formula & space group & functional & computed energy band gap [eV] & experiment \\
\hline
LiAlH4 & Cmmm & DFT-HSE06 & 3.57 & - \\
VS2 & P-3m1 & DFT-PBEsol & 0.00 & - \\
BiSbSe2I2 & P21/m & DFT-HSE06 & 1.93 & - \\
vacancy-ordered double perovskite Rb2TeCl6 & Fm-3m & rev-vdW-DF2 & 2.42 & optical gap = 2.38 eV (300 K, diffuse reflectance) \\
ZrSeS & P3m1 & HSE06+D3 & 1.05 & ZrSeS (alloy, P-3m1): band gap = 1.32 eV (optical absorption) \\
elpasolite Cs2LiLaCl6 & - & an optimally tuned hybrid with spin-orbit coupling & 8.29 & - \\
K2BaCl4 & I4/mmm & r²SCAN+rVV10 & 5.56 & - \\
Mo2FeB2 & P4/mbm & DFT-r2SCAN & 0.00 & - \\
LiBeF3 & P-421c & DFT-HSE06 & 9.96 & - \\
KTlO2 & R-3m & G0W0 with spin-orbit coupling & 2.19 & - \\
Cs4SnSiP4 & I222 & DD-r²SCANH with spin-orbit coupling & 2.33 & - \\
beta-HgCrO4 & - & DFT-HSE06 & 2.70 & - \\